First-principles data

Q: What does HSE06 give for CIn₂O₅ (Cm, No. 8)?
A: The calculated bandgap energy is 3.65 eV.

Q: What does r2SCAN give for LaFeAsO (La-1111) (P4/nmm, No. 129)?
A: The calculated bandgap energy is 0.40 eV.

Task: estimate the HSE06 result for PbSb₂Te₄ (R-3m, No. 166).
Answer: calculated bandgap energy 0.61 eV

Task: estimate the HSE06 result for CdHSI (Pmn21).
Answer: calculated bandgap energy 2.30 eV

Task: estimate the HSE06 result for As₂AuCuNa₄ (C2/m, No. 12).
Answer: calculated bandgap energy 1.08 eV

Q: What does HSE06 give for Li2TiN2 (P-3m1)?
A: The calculated bandgap energy is 1.88 eV.

Q: What does GW (G₀W₀@r2SCAN) give for CdTe (cadmium telluride) (start: r²SCAN)?
A: The calculated bandgap energy is 1.74 eV.
In the lab, CdTe (F-43m) shows a band gap of 1.4 eV (298 K, direct).

Task: estimate the DD-r2SCANH with spin-orbit coupling result for Ag₂As₂Th (P-3m1, No. 164).
Answer: calculated bandgap energy 1.33 eV

Task: estimate the HSE06 result for tetragonal PbTiO3 (P4mm).
Answer: calculated bandgap energy 3.06 eV

Task: estimate the r2SCAN result for F₆HfNaRb (Pna2₁, No. 33).
Answer: calculated bandgap energy 8.03 eV

Task: estimate the HSE06 result for Be₂F₆LiRb (P1, No. 1).
Answer: calculated bandgap energy 10.01 eV

Q: What does an optimally tuned hybrid with spin-orbit coupling give for Li2SrNb2O7 (I4/mmm)?
A: The calculated bandgap energy is 3.44 eV.

Q: What does HSE06 give for GeS₄Sr₂ (P2₁/m, No. 11)?
A: The calculated bandgap energy is 3.41 eV.

Task: estimate the HSE06 result for SnSO4 (C2/c).
Answer: calculated bandgap energy 4.79 eV

Task: estimate the HSE06 result for B₂BaS₄ (I422, No. 97).
Answer: calculated bandgap energy 3.42 eV

Q: What does DD-r2SCANH with spin-orbit coupling give for KLaSe₂ (R-3m, No. 166)?
A: The calculated bandgap energy is 3.54 eV.

Q: What does HSE06 give for Ir₂Sn₂Ti₂Zn (R3m, No. 160)?
A: The calculated bandgap energy is 1.09 eV.

Task: estimate the r2SCAN result for Ba₂Pd₄SSb₂ (P-3m1, No. 164).
Answer: calculated bandgap energy 0.00 eV

Q: What does HSE06 give for Na₃SbS₄ (sodium thioantimonate) (I-43m, No. 217)?
A: The calculated bandgap energy is 3.10 eV.

Q: What does HSE06 give for GaMg₂O₆Sb (R3, No. 146)?
A: The calculated bandgap energy is 4.46 eV.

Q: What does HSE06 give for Mg₂Sb (P-3m1, No. 164)?
A: The calculated bandgap energy is 0.28 eV.

Q: What does HSE06 give for CdCsP (P-6m2, No. 187)?
A: The calculated bandgap energy is 0.91 eV.

Q: What does HSE06 give for CaCuP (P6₃/mmc, No. 194)?
A: The calculated bandgap energy is 0.41 eV.
As measured, CaCuP (hexagonal, planar Cu-P sheets, P63/mmc) has an optical gap of 2.5 eV (film, optical transmission and reflection).

Q: What does G0W0 with spin-orbit coupling give for ordered TlI₁.₅Br₀.₅ (P4/mmm, No. 123)?
A: The calculated bandgap energy is 2.39 eV.